Calculated properties

formula  space group  system  theory  remark  volume [Å³ per atom]  expt.
yttrium dicarbide  Cmmm, No. 65  -  MACE-MPA-0 (machine-learned potential)  doubtful: the cells may differ in a second way, such as a distortion that only some of them made, so their differences needn't come from the stated change  10.8  YC2 (I4/mmm): volume 13.95 Å³/atom (diffraction)
AlCuHf  P-6m2, No. 187  -  optB88-vdW  -  16.5  -
CsCl-type cobalt monosilicide  Pm-3m, No. 221  +0.5% strain applied along the [001] axis  PET-OMat-S (machine-learned potential)  -  10.8  -
Cd2Ga3SiY6  I4mm, No. 107  -  GGA-PBEsol  -  22.7  -
alpha-tin  Fd-3m, No. 227  -  r²SCAN  -  35.4  volume 34.19 Å³/atom (diffraction)
AlNbO4  I-4m2  +2% biaxial strain in the (001) plane  PET-OMat-S (machine-learned potential)  -  12.1  -
InTaTe4  P2/c, No. 13  -  GGA-PBEsol  -  30.0  -
Ga4PAsSb2  Amm2  -  r²SCAN  -  25.0  -
CuAlTe2  I-42d  -2.4% biaxial strain in the (001) plane  PET-OMat-S (machine-learned potential)  -  27.4  -
NiAs-type aluminum arsenide  P63/mmc, No. 194  -  r²SCAN  -  18.1  AlAs (F-43m): volume 22.67 Å³/atom (diffraction)
RuPd  P4/nmm  -  revTPSS  -  14.0  -
AlB2-type NbB2  P6/mmm  -1.6% biaxial strain in the (10-10) plane  PBEsol+SOC  -  8.9  -